Computed values

Within HSE, NaAlSSe (R3m, rhombohedral) is found to have a calculated band-gap energy of 2.63 eV. Within MS1, NbIrSi (Pnma) is found to have a ΔEf of -0.83 eV atom⁻¹. Mg₂HfO₄ (C2/m, monoclinic) was studied in LDA, where its average electron effective mass equals 0.51 m₀. Within r²SCAN, CrRhGa (P3m1, trigonal) is found to have a bulk modulus B of 161 GPa. Hf₂RuPdP₂ (I-42d, tetragonal) was studied in evGW0@PBEsol, where its calculated band-gap energy equals 0.86 eV. Al₅GaN₅As (P1, triclinic) (+2.4% isotropic strain within the (001) plane) was studied in r²SCAN, where its volume equals 12.5 A^3/atom. Within MVS, HgMn₃Se₃Te (P3m1, trigonal) (antiferromagnetic order between adjacent (11-20) planes) is found to have a largest atomic spin magnetic moment of 4.418 μ_B. Y₂Ge₃Si₂ (C2/m, monoclinic) was studied in PET-OMat-S (machine-learned potential), where its ΔEf equals -0.45 eV atom⁻¹. C₅H₁₄ClN₃ (P2₁/c, monoclinic) (under an applied pressure of 6 GPa) was studied in r²SCAN+D3(BJ), where its volume equals 6.8 A^3/atom. Measurements on C5H14ClN3 (P21/c) at ambient pressure find a volume of 8.91 Å³/atom (120 K, diffraction). cubic perovskite TlNiF₃ (+2% isotropic strain within the (110) plane) was studied in HSE, where its largest atomic spin magnetic moment equals 1.804 μ_B, its energy relative to the unstrained structure equals 4.659 meV/atom and its mean in-plane stress σ∥ (positive = tensile) equals 2.602 GPa. Within r²SCAN, Au2Co2TeO6 (C2/m) (+3% biaxial strain in the (010) plane) is found to have a largest atomic spin magnetic moment of 2.671 μ_B and a mean in-plane stress σ∥ (positive = tensile) of 6.210 GPa. MgCdSn4O6 (Pm) (+1% biaxial strain in the (001) plane) was studied in HSE06+D3(BJ), where its calculated band-gap energy equals 0.82 eV. Within MACE-MPA-0 (machine-learned potential), FeAgO4 (I-4) (+0.8% biaxial strain in the (100) plane) is found to have a volume of 16.2 A^3/atom. Y2AsSb (P4/mmm) was studied in SevenNet-0 (machine-learned potential), where its volume equals 27.6 A^3/atom. Within PET-OMat-S (machine-learned potential), BaCu2BiSb (Pmmn) is found to have a G_VRH of 25.59 GPa, a polycrystalline Young's modulus (Hill) of 66.03 GPa, a Hill-averaged Poisson ratio of 0.290, a longitudinal wave speed cL in a polycrystal of 3.316 km s⁻¹, a polycrystalline shear wave velocity of 1.802 km s⁻¹ and an elastic-constant Debye temperature TD of 204.5 K. Pb2CoPO6 (Fm-3m) was studied in vdW-DF2, where its near-Fermi-level density of states (DOS, window half-width ≈ 0.2 eV) equals 0.529 states/eV per atom, its electron spin polarization in an energy window around EF equals -99.53 % and its largest atomic spin magnetic moment equals 2.761 μ_B. Within r²SCAN, SrScNi₂Ga₂ (P-3m1, trigonal) is found to have a calculated density of 5.634 g cm⁻³, an average nearest-neighbor distance ⟨dNN⟩ of 2.657 Å, a cell parameter a of 4.257 Å, a lattice constant c of 7.313 Å and a Ni-site bond length averaged over the 7 nearest neighbours of 2.609 Å. Within MACE-MPA-0 (machine-learned potential), Zr8Cr (I4/mmm) is found to have a volume of 22.2 A^3/atom. Cu2HfTe3 (P21/m) was studied in rVV10, where its frequency of the lowest Γ-point optical mode (negative values denote imaginary frequencies) equals 35.22 cm⁻¹. Within r²SCAN+D3(BJ)-ATM, C14H4O12 (P-1) (remark: doubtful: it includes the strain energy of another functional's geometry) is found to have a ΔEf of -0.23 eV atom⁻¹. In₃Se₂ (R-3m, rhombohedral) was studied in RPA@r²SCAN, where its ΔEf equals -0.45 eV atom⁻¹. Within GGA-PBEsol, ordered Cd₀.₂₅Mg₀.₅Zn₀.₂₅S (P3m1, trigonal) is found to have a ΔEf of -1.05 eV atom⁻¹. Within r²SCAN, Ba₂Bi₂O₅ (P2₁/c, monoclinic) (+0.75% uniaxial deformation along [010]) is found to have a distance from barium to the furthest atom in its first coordination sphere of 3.176 Å and a mean transverse strain ε_trans of -0.368 %. PdSe2 (Pa-3) (at 4 GPa) was studied in GGA-PBEsol, where its near-Fermi-level density of states (DOS, window half-width ≈ 0.4 eV) equals 0.549 states/eV per atom.